First-principles data

Zr2VN2 (space group C2/m, #12), (1 1 0) slab, film thickness 8.2 Å by PBEsol → work function 2.94 eV
Nb2Se, two-dimensional crystal by r²SCAN → work function 4.01 eV
Hf5S7Se3, Br substituting for S (site 6 of 7) in a sheet, 1 in 14 by r2SCAN+rVV10 (remark: doubtful) → work function 4.88 eV
Hf2Mo3Ge4 (space group P21/c, #14), (1 0 0) slab, film thickness 12.8 Å by PBEsol → work function 4.57 eV
ScTeSe4 (space group C2/m), sheet, 1 layer by mBEEF → work function 6.29 eV
TiSi (titanium monosilicide), thin (010)-oriented layer, thickness of about 8 Å, with substitution of the outermost Ti by Ta by LDA → work function 4.21 eV
Ag8Cu, thin (001)-oriented layer, thickness ≈ 11 Å, indexed as {311} in the underlying cubic cell, Zn substituted for the outermost Ag by r²SCAN → work function 4.28 eV
HfVS2Se2, substitutional Te on the Se site (Te_Se) (next to 2 Hf and 1 V) in a sheet, on 1 of 12 sublattice sites by PBEsol (remark: doubtful) → work function 5.53 eV
Fe8Si (space group I4/mmm, #139), (1 0 1) slab, film thickness 9.3 Å by r²SCAN (remark: doubtful: this method may have relaxed the cell to another structure than the given one) → work function 4.04 eV
rock-salt indium(II) selenide, (0 0 1) slab, film thickness 8.7 Å by PBEsol (remark: doubtful) → work function 4.34 eV [experiment: InSe (R3m): work function = 4.5 eV ((001) face, XPS secondary-electron cutoff)]
Ti2NiAu (space group P4mm), (110) surface, 6.7 Å film by HISS → work function 4.38 eV
L12 ZrPt3 (space group Pm-3m), (111) surface, 9.2 Å film by HSE06 → work function 5.16 eV
Ru2CoNi (space group R-3m, #166), (11-20) slab, film thickness 7.8 Å by r²SCAN (remark: doubtful) → work function 4.32 eV
AgNiO2 (silver nickel oxide), thin (001)-oriented layer, thickness t ≈ 7 Å (ordered-cell indices), Na substitution at the outermost Ag sites by HSE06 (remark: doubtful: this k-mesh is coarse for a metal) → work function 4.25 eV
ordered ZrIn0.5Al0.5 (space group I-4m2, #119), (1 0 0) slab, film thickness 6.2 Å by PBEsol → work function 3.84 eV
Heusler MgNi2In, (1 1 0) slab, film thickness 8.6 Å by MGGAC → work function 4.37 eV
Zr2GaC (space group R3m, #160), (11-20) slab, film thickness 4.9 Å by HISS → work function 3.24 eV
MgZr3Co2 (space group P4/mmm, #123), (1 0 1) slab, film thickness 8.8 Å by PBEsol → work function 3.89 eV
La2Pd6Al, (10-10) film, about 10 Å thick (on the ordered crystal's own axes), with Ce for the outermost La by PBEsol+SOC → work function 3.58 eV
Pd3AuBi2Sb6 (space group R-3), (0001) surface, 3.7 Å film by PBEsol → work function 4.23 eV
PdSbF6 (space group Fm-3m, #225), (0 0 1) slab, film thickness 12.5 Å by PBEsol → work function 6.59 eV
RhPdBi4 (space group P4/mmm), (101) surface, 15.4 Å film by HSE06 → work function 4.20 eV
Ca3ZrPd4 (space group P4/mmm, #123), (1 1 0) slab, film thickness 9.6 Å by PBEsol → work function 3.20 eV
Ba3Pd3Cu, thin (001)-oriented layer, thickness t ≈ 15 Å (ordered-cell indices), Au substitution at the outermost Pd sites by HSE06 → work function 2.33 eV
Cu8Sn (space group I4/mmm, #139), (1 0 0) slab, film thickness 7.8 Å by r²SCAN → work function 4.47 eV
IrRh4 (space group I4/m, #87), (1 1 0) slab, film thickness 12.7 Å by LDA → work function 4.67 eV
WIr8 (space group I4/mmm, #139), (0 0 1) slab, film thickness 7.7 Å by HSE06 → work function 5.47 eV
ScPd (space group Cmcm, #63), (0 1 0) slab, film thickness 9.8 Å by MS-PBEl → work function 3.32 eV
YSc2Ni3, (110) film, about 9 Å thick, with Hf for the outermost Sc by HSE06 → work function 3.39 eV
Rh4Ni5, thin (100)-oriented layer, thickness ≈ 8 Å, indexed as {110} in the underlying cubic cell, Co substituted for the outermost Ni by r²SCAN (remark: doubtful) → work function 4.31 eV
CaPtSn (space group P-62m, #189), (10-10) slab, film thickness 19.1 Å by PBEsol → work function 3.12 eV
LaO3 (space group Cmcm, #63), (0 0 1) slab, film thickness 6.2 Å by PBEsol → work function 3.93 eV